Calculated properties

KCl (100) on top of LiI (100), lattice match 2 by r²SCAN+rVV10 with HSE06 band edges => valence offset (film less substrate) -1.41 eV, conduction offset (film less substrate) 0.224 eV
InF<sub>3</sub> (0001) on top of GaF<sub>3</sub> (10-11) by r²SCAN+rVV10 with HSE06 band edges => valence offset (film less substrate) 0.490 eV, conduction offset (film less substrate) -0.834 eV
magnesium vanadium oxide (MgV<sub>3</sub>O<sub>4</sub>) (P-4m2, No. 115) by r2SCAN meta-GGA => formation energy -2.4 eV per atom
KF (100) on top of Cu<sub>3</sub>NbS<sub>4</sub> (100) by r²SCAN+rVV10 with HSE06 band edges => valence offset (film less substrate) -3.01 eV, conduction offset (film less substrate) 2.81 eV
baddeleyite-type ZrO<sub>2</sub> (−111) covered by W (110) by r²SCAN+rVV10 (remark: this method failed a lab check: a work of adhesion's change between two substrates) => work of separation 1.82 J/m², work of adhesion (at most twice the metal's surface energy) 1.82 J/m², contact angle 122 degrees
MgCN<sub>2</sub> (01-12)/trigonal GeO<sub>2</sub> (10-10) interface by r²SCAN+rVV10 => shortest distance across 1.87 Å, interface dipole -1.73 eV
ZrNi3Be2 (Cmmm), (221) surface, no spin by DFT-LDA => surface energy 2.6 J/m²
1L WSe<sub>2</sub> supported on NiTe<sub>2</sub> by r²SCAN+rVV10 => unrelaxed work of separation 0.295 J/m², spacing 3.56 Å, work function of the contact 4.66 eV, change of vacuum level on adding the sheet -0.109 eV
Al1 Mg1 Na1 S4 Zn1 (I-4, No. 82) by r2SCAN meta-GGA => bulk modulus 57 GPa
TiN (100)/LaRh (010) interface by r²SCAN+rVV10 => work of separation 1.08 J/m², shortest distance across 2.64 Å, contact potential -0.00528 eV
hafnium monosilicide (I4<sub>1</sub>/amd, No. 141) by r2SCAN meta-GGA => volume 17 Å³ per atom; vs observed: HfSi (Pnma): volume 16.97 Å³/atom (diffraction)
magnesium iridium boride (Mg<sub>2</sub>IrB<sub>2</sub>) (P4/mbm, No. 127) by DFT (PBEsol) => shear modulus 84 GPa, Young's modulus 214 GPa